Compound; Space group; System; Functional; Remark; Result; measured
IrCu; P4/mmm, no. 123; -; MACE-MPA-0 (machine-learned potential); -; "elastic stiffness constant C44 110.7 GPa; ν (Hill average) 0.363; vL (polycrystal) 4.369 km s⁻¹; polycrystalline transverse sound velocity 2.027 km s⁻¹; Debye temperature ΘD from the average sound velocity 286.8 K"; -
ScAlO3; R3m; -; MACE-MPA-0 (machine-learned potential); -; "elastic stiffness constant C44 121.8 GPa; ν (Hill average) 0.285; vL (polycrystal) 9.251 km s⁻¹; polycrystalline transverse sound velocity 5.071 km s⁻¹; Debye temperature ΘD from the average sound velocity 766.0 K"; "ScAlO3 (Pnma): longitudinal speed of sound 9.25 km/s (polycrystal, bulk density 4.15 g/cm3); ScAlO3 (perovskite, Pnma): transverse speed of sound 5.72 km/s (isotropic aggregate)"
ZrTiVN3; P3m1, no. 156; -; PET-OMat-S (machine-learned potential); -; elastic stiffness constant C44 165.8 GPa; -
TiNbN2; P3m1, no. 156; -; MACE-MPA-0 (machine-learned potential); -; "elastic stiffness constant C44 55.17 GPa; ν (Hill average) 0.385; vL (polycrystal) 7.276 km s⁻¹; polycrystalline transverse sound velocity 3.151 km s⁻¹; Debye temperature ΘD from the average sound velocity 457.6 K"; -
MnFe2Ni9; P4/mmm; -; MEAM (force field); -; elastic stiffness constant C44 103.9 GPa; -
MgCu4S5; R3m; -; MACE-MPA-0 (machine-learned potential); -; elastic stiffness constant C44 12.30 GPa; -
Sn2Te3Se; R-3m; -; PBEsol; -; "elastic stiffness constant C44 9.66 GPa; ν (Hill average) 0.354; vL (polycrystal) 2.524 km s⁻¹; polycrystalline transverse sound velocity 1.200 km s⁻¹; Debye temperature ΘD from the average sound velocity 129.4 K"; -
Ca2Mg4PBi3; P3m1, no. 156; -; PET-OMAD-S (machine-learned potential); -; "elastic stiffness constant C44 29.32 GPa; ν (Hill average) 0.241; vL (polycrystal) 3.736 km s⁻¹; polycrystalline transverse sound velocity 2.182 km s⁻¹; Debye temperature ΘD from the average sound velocity 239.5 K"; -
Cd3HgZn2Te6; P3m1, no. 156; -; PET-MAD-S 1.6 (machine-learned potential); -; "elastic stiffness constant C44 10.30 GPa; ν (Hill average) 0.350; vL (polycrystal) 3.115 km s⁻¹; polycrystalline transverse sound velocity 1.497 km s⁻¹; Debye temperature ΘD from the average sound velocity 156.2 K"; -
AuLiI2; R3m, no. 160; -; PET-OMat-S (machine-learned potential); -; "elastic stiffness constant C44 4.86 GPa; ν (Hill average) 0.367; vL (polycrystal) 2.304 km s⁻¹; polycrystalline transverse sound velocity 1.056 km s⁻¹; Debye temperature ΘD from the average sound velocity 109.4 K"; -
VB2; P6/mmm, no. 191; keeping the TaB2 lattice; PET-OMat-S (machine-learned potential); -; "elastic stiffness constant C44 105.5 GPa; ν (Hill average) 0.106; vL (polycrystal) 8.461 km s⁻¹; polycrystalline transverse sound velocity 5.619 km s⁻¹; Debye temperature ΘD from the average sound velocity 872.7 K"; unstrained VB2 (P6/mmm): Debye temperature 850 K (calorimetric, low-temperature specific heat)
AgCuAl; P3m1, no. 156; -; EAM (force field); -; "elastic stiffness constant C44 32.79 GPa; ν (Hill average) 0.360; vL (polycrystal) 4.873 km s⁻¹; polycrystalline transverse sound velocity 2.282 km s⁻¹; Debye temperature ΘD from the average sound velocity 307.6 K"; -
ordered In0.5Ga0.5Se0.5Te0.5; R3m, no. 160; -; MACE-MPA-0+D3(BJ) (machine-learned potential); -; "elastic stiffness constant C44 9.87 GPa; ν (Hill average) 0.277"; -
Ir2PtNi; P3m1, no. 156; -; PET-OMat-S (machine-learned potential); -; "elastic stiffness constant C44 56.50 GPa; ν (Hill average) 0.347; vL (polycrystal) 4.552 km s⁻¹; polycrystalline transverse sound velocity 2.204 km s⁻¹; Debye temperature ΘD from the average sound velocity 305.6 K"; -
Ir2Cu3Al3; P-6m2; -; PET-OMAD-S (machine-learned potential); -; elastic stiffness constant C44 22.35 GPa; -
MgAl2N2; R-3m, no. 166; -; MACE-MPA-0 (machine-learned potential); -; "elastic stiffness constant C44 34.94 GPa; ν (Hill average) 0.296; vL (polycrystal) 9.022 km s⁻¹; polycrystalline transverse sound velocity 4.853 km s⁻¹; Debye temperature ΘD from the average sound velocity 720.1 K"; -
Y2Ga2AlN5; R-3m, no. 166; -; MACE-MPA-0+D3(BJ) (machine-learned potential); -; "elastic stiffness constant C44 89.55 GPa; ν (Hill average) 0.312; vL (polycrystal) 7.068 km s⁻¹; polycrystalline transverse sound velocity 3.694 km s⁻¹; Debye temperature ΘD from the average sound velocity 551.8 K"; -
rock salt LuS; Fm-3m, no. 225; -; LDA; -; "elastic stiffness constant C44 25.37 GPa; ν (Hill average) 0.302; vL (polycrystal) 4.558 km s⁻¹; polycrystalline transverse sound velocity 2.425 km s⁻¹; Debye temperature ΘD from the average sound velocity 306.8 K"; -
B2 MgSc; Pm-3m, no. 221; -; WC; -; "elastic stiffness constant C44 55.51 GPa; ν (Hill average) 0.259"; -
β′-ZnAg; Pm-3m, no. 221; -; PBEsol; -; "elastic stiffness constant C44 67.48 GPa; ν (Hill average) 0.388"; C44 54.8 GPa (ultrasonic pulse-echo data of Matsuo 1980)
In6AlP5As2; R3m, no. 160; -; GFN1-xTB (tight binding); -; "elastic stiffness constant C44 19.62 GPa; ν (Hill average) 0.349; HV (empirical estimate) 3.212 GPa; vL (polycrystal) 4.427 km s⁻¹; polycrystalline transverse sound velocity 2.134 km s⁻¹; Debye temperature ΘD from the average sound velocity 241.3 K"; -
Pb3SSe2; P-3m1; -; MACE-MPA-0 (machine-learned potential); -; "elastic stiffness constant C44 32.62 GPa; ν (Hill average) 0.287; vL (polycrystal) 3.127 km s⁻¹; polycrystalline transverse sound velocity 1.708 km s⁻¹; Debye temperature ΘD from the average sound velocity 184.1 K"; -
InLiO; P4/mmm, no. 123; -; SevenNet-l3i5 (machine-learned potential); -; elastic stiffness constant C44 37.44 GPa; -
PtIrSi; F-43m, no. 216; -; PBEsol; -; "elastic stiffness constant C44 66.96 GPa; ν (Hill average) 0.333; vL (polycrystal) 5.013 km s⁻¹; polycrystalline transverse sound velocity 2.511 km s⁻¹; Debye temperature ΘD from the average sound velocity 341.6 K"; -
CdAs2O6; P-31m, no. 162; -; PET-OMat-S (machine-learned potential); -; "elastic stiffness constant C44 36.24 GPa; ν (Hill average) 0.300; vL (polycrystal) 6.022 km s⁻¹; polycrystalline transverse sound velocity 3.216 km s⁻¹; Debye temperature ΘD from the average sound velocity 472.0 K"; -
B2 RuGa; Pm-3m, no. 221; -; PBEsol; -; "elastic stiffness constant C44 125.2 GPa; ν (Hill average) 0.304; vL (polycrystal) 5.871 km s⁻¹; polycrystalline transverse sound velocity 3.117 km s⁻¹; Debye temperature ΘD from the average sound velocity 436.9 K"; -
ordered NaMg0.5Zn0.5As; P-4m2, no. 115; -; PET-MAD-S 1.6 (machine-learned potential); -; elastic stiffness constant C44 27.18 GPa; -
Ir6TaGeSi; P-6; -; MACE-MPA-0 (machine-learned potential); -; elastic stiffness constant C44 66.38 GPa; -
Ba2HfPbO6; I4/m, no. 87; -; SevenNet-l3i5 (machine-learned potential); -; "elastic stiffness constant C44 6.87 GPa; ν (Hill average) 0.396; vL (polycrystal) 4.637 km s⁻¹; polycrystalline transverse sound velocity 1.922 km s⁻¹; Debye temperature ΘD from the average sound velocity 259.2 K"; -
Lu2CdS4 thiospinel; -; -; PBEsol+D3(BJ); -; "elastic stiffness constant C44 32.45 GPa; ν (Hill average) 0.378; vL (polycrystal) 4.148 km s⁻¹; polycrystalline transverse sound velocity 1.839 km s⁻¹; Debye temperature ΘD from the average sound velocity 217.3 K"; -
In2Ga3AlP6; P3m1, no. 156; keeping the In2Ga3AlAs6 lattice; SevenNet-l3i5 (machine-learned potential); -; "elastic stiffness constant C44 35.79 GPa; ν (Hill average) 0.132; vL (polycrystal) 5.110 km s⁻¹; polycrystalline transverse sound velocity 3.327 km s⁻¹; Debye temperature ΘD from the average sound velocity 367.9 K"; -
Sr2HfMnO6; P4/mmm, no. 123; -; MACE-MPA-0 (machine-learned potential); not the ground state; elastic stiffness constant C44 85.45 GPa; -